Simulation summary

With HSE06, we obtain for Cs2OsO2Cl4 (I4/mmm) a calculated lowest direct band-gap energy E_dir of 3.419 eV and an orientationally averaged effective hole mass (harmonic average) of 3.136 mₑ. With HSE06, we obtain for MgGeN2 (110) (I-42d) (10.0 Å thick film) a calculated lowest direct band-gap energy E_dir of 3.224 eV. Experiment gives MgGeN2 (Pna21) a band gap of 4.28 eV (film, optical transmittance).